DFT results

HfSiO4 (Cmmm) by LDA → volume 10.0 Å^3/atom; vs experiment: HfSiO4 (I41/amd): volume = 10.73 Å³/atom (diffraction)
Ir2Pb (Pnma), on the lattice of Ir2Sn by r2SCAN → incompressibility 281 GPa